Simulation summary

InAl$_5$As$_5$Sb (space group Cm) (+0.8% uniaxial strain along [010]) was studied in DFT-HSE06, where its lattice constant a equals 13.66 Å, its lattice constant b equals 4.150 Å, its lattice constant c equals 11.62 Å, its density equals 4.158 g/cm³, its mean distance to the nearest neighbour equals 2.485 Å and its shortest distance from Al to its first shell of neighbours equals 2.425 Å.
KYIn$_2$Cl$_6$ (space group R3) (R3 order with 70% unlike pairs) was studied in WC (remark: doubtful: it includes the strain energy of another functional's geometry), where its formation energy equals -1.79 eV per atom.
Within DFT-r2SCAN, ordered Y$_2$Ga$_{0.5}$Al$_{0.5}$N$_3$ (space group C2/m) (on the lattice of Y4GaScN6) is found to have an electron effective mass of 0.36 electron masses.
Within DFT (LDA), HfZrAg (space group I4mm) is found to have a density of states within about 0.2 eV of the Fermi level of 0.535 states/eV per atom and a mean Fermi velocity of 4.473 10⁵ m/s.
Within TASK, BaSrZrS4 (space group I4mm) is found to have a calculated band gap of 1.20 eV.
Within PET-OMat-S (machine-learned potential), WPO$_4$F (space group C2/c) (+2% biaxial strain in the (001) plane) is found to have an energy relative to the unstrained cell of 4.389 meV/atom and a mean in-plane stress, positive in tension of 2.477 GPa.
Within SCAN, TeAsI (space group C2/m) is found to have a hole mass (harmonic mean over directions) of 0.981 m_e.
LaAuGe (space group P6$_3$/mmc) was studied in DFT-PBEsol, where its density of states within about 0.2 eV of the Fermi level equals 0.555 states/eV per atom.
Within rVV10, C$_4$HN$_5$ (space group P2$_1$/c) (+1.6% biaxial strain in the (010) plane) is found to have a volume of 12.4 Å³ per atom. Experiment gives unstrained C4HN5 (P21/c) a volume of 12.72 Å³/atom (200 K, diffraction).
Within LAK, Hf$_2$NbWC$_4$ (space group C2/m) (remark: doubtful: it includes the strain energy of another functional's geometry) is found to have a formation energy of -0.65 eV per atom.
In$_2$ZrF$_6$ (space group P$\bar{3}$1m) (at 3 GPa) was studied in DFT-HSE06, where its calculated band gap equals 2.56 eV.
Within DFT-PBEsol, CsMgIrCl6 (space group P312) is found to have an elastic constant C33 of 26.95 GPa, an elastic constant C44 of 6.73 GPa, a median energy of the optical transitions of 8.663 eV, a Poisson's ratio (Hill average) of 0.311, a longitudinal speed of sound in a polycrystal of 2.980 km/s and a transverse speed of sound in a polycrystal of 1.560 km/s.
LiIn$_3$P$_2$Te$_2$ (space group P$\bar{4}$m2) was studied in DFT-PBEsol, where its volume equals 28.5 Å³ per atom.
Within PET-OMat-S+D3(BJ) (machine-learned potential), ordered K$_{0.5}$Na$_{0.5}$SrCl$_3$ (space group R3) (+0.75% uniaxial strain along [11-20]) is found to have an energy relative to the unstrained cell of 0.101 meV/atom and a uniaxial stress, positive in tension of 0.149 GPa.
monoclinic benzene (C6H6) (space group P21/c) (-1.5% biaxial strain in the (001) plane) was studied in rVV10, where its energy relative to the unstrained cell equals 0.184 meV/atom and its mean in-plane stress, positive in tension equals -0.212 GPa.
Within rVV10, La$_4$PdCuZn$_2$ (space group P$\bar{6}$m2) is found to have a density of states within about 0.2 eV of the Fermi level of 1.189 states/eV per atom, a shear modulus (Hill average) of 15.54 GPa, a Young's modulus (Hill average) of 40.22 GPa, an elastic constant C11 of 73.08 GPa, an elastic constant C12 of 38.41 GPa and an elastic constant C13 of 19.77 GPa.
Rh$_2$Co$_3$ (space group Fmmm) (at 2.5 GPa) was studied in DFT-PBEsol, where its lattice constant a equals 2.644 Å, its lattice constant b equals 4.323 Å, its lattice constant c equals 21.00 Å, its density equals 10.59 g/cm³, its mean distance to the nearest neighbour equals 2.420 Å and its shortest distance from Co to its first shell of neighbours equals 2.360 Å.
silicon diselenide (space group P$\bar{3}$m1) was studied in HSE06+D3(BJ), where its calculated smallest direct gap equals 1.780 eV.
Within rVV10+SOC, NdHI2 (space group R3m) (remark: not the ground state) is found to have a magnetic moment of 0.74 μB per atom.
Within RPA@PBEsol, MoSi3C4 (space group Fmm2) (Aem2 order) (remark: doubtful: it includes the strain energy of another functional's geometry) is found to have a formation energy of 0.21 eV per atom.
Hg2SSe (space group R3m) (R3m order with 50% unlike pairs) was studied in PET-OMat-S (machine-learned potential), where its energy relative to the R3m order with 25% unlike pairs equals -0.206 meV/atom.
Within DFT-HSE06, ZrNbCN (space group Pmma) (+0.5% biaxial strain in the (001) plane) is found to have a density of states within about 0.2 eV of the Fermi level of 0.166 states/eV per atom.
Nb3Mo2Cu2 (space group R3m) (at 4.5 GPa) was studied in DFT-PBEsol (remark: doubtful: the average over energy may be far from the value at the Fermi level itself, and can even change the other way), where its density of states within about 0.2 eV of the Fermi level equals 1.096 states/eV per atom.
Within RPA@r2SCAN, monochlorosilane (space group Cmc2$_1$) is found to have a formation energy of -0.37 eV per atom.
Mg2TaS3 (space group P-3m1) was studied in DFT-PBEsol, where its bulk modulus equals 107 GPa.
Within PET-OMat-S (machine-learned potential), Li$_2$Ti$_3$VO$_8$ (space group P4$_3$32) (remark: not the ground state) is found to have a shear modulus (Hill average) of 61.56 GPa, a Young's modulus (Hill average) of 157.3 GPa, an elastic constant C11 of 177.4 GPa, an elastic constant C12 of 87.97 GPa, an elastic constant C44 of 76.29 GPa and a Poisson's ratio (Hill average) of 0.277.
PTeSe$_3$ (space group P2$_1$/m) (at 6 GPa) was studied in DFT-r2SCAN, where its reflectance at 589 nm equals 40.09 %, its refractive index at 589 nm equals 2.907, its extinction coefficient at 589 nm equals 2.036, its refractive index at 193 nm equals 1.101 and its extinction coefficient at 193 nm equals 2.332.
Co$_3$NiAl$_6$ (space group Amm2) was studied in DFT-PBEsol, where its density equals 5.415 g/cm³, its mean distance to the nearest neighbour equals 2.435 Å, its lattice constant a equals 4.169 Å, its lattice constant b equals 4.168 Å, its lattice constant c equals 14.02 Å and its mean distance from the Co site to its 14 nearest neighbours equals 2.667 Å.
Hf$_5$RhRu$_4$ (space group P4/mmm) (+2% biaxial strain in the (001) plane, other dimensions held) was studied in PET-OMat-S (machine-learned potential), where its energy relative to the unstrained cell equals 18.46 meV/atom and its mean in-plane stress, positive in tension equals 8.312 GPa.
CsPF$_4$ (space group C2) was studied in DFT-HSE06, where its electron effective mass equals 1.22 electron masses.
Within DFT (LDA), CaCrIrGe$_2$ (space group I$\bar{4}$m2) (remark: without LO-TO splitting) is found to have a highest zone-center phonon of 286 cm⁻¹.
AgAu$_3$In$_4$O$_8$ (space group R$\bar{3}$m) was studied in DFT-r2SCAN, where its formation energy equals -1.20 eV per atom.